Computed values

At the WC level, Cu₃Ga₃SiSe₈ [P4̄] (remark: doubtful: it includes the strain energy of another functional's geometry) shows a ΔEf of -0.44 eV/atom. At the HISS level, AgGaCl₃Br [P1] (+2% [100] uniaxial strain) shows a volume per atom of 33.5 Å3/atom. At the HISS level, TiCuAg [P63/mmc] shows a calculated VBM–CBM gap of 0.00 eV. According to vdW-DF3-opt1, YNiC2 [Amm2] has a volume per atom of 11.9 Å3/atom. At the r²SCAN+rVV10+SOC level, RuRh2Al3 [P4/mmm] shows a DOS within ~0.2 eV of EF of 0.250 states/eV per atom. According to r²SCAN+D3(BJ), Ta2O5 [Pmmn] (on the lattice of V2O5) has a calculated minimum direct energy gap of 3.293 eV. Experiment gives unstrained Ta2O5 (Amm2) a band gap of 4.0 eV (powder, diffuse reflectance). According to rVV10, Mo₂Ni [I4/mcm] has a volume per atom of 14.5 Å3/atom. According to PET-OMat-S (machine-learned potential), Cu₂O [Pn3̄m] (-1.5% [110] uniaxial strain) has a strain energy Es of -0.701 meV atom⁻¹ and a uniaxial stress (+ tensile, − compressive) of 0.204 GPa.